[DFT (LDA)] NbRh6Be5 (space group Immm), compare: mixture: V_LDA = 11.19 Å^3/atom, LDA formation energy = -0.612 eV/atom
[DFT (LDA)] AuIn2 (space group Fm-3m), compare: elements: V_LDA = 22.53 Å^3/atom, LDA formation energy = -0.272 eV/atom [experiment: volume = 22.91 Å³/atom (diffraction), formation enthalpy = -18 kcal/mol (298.15 K)]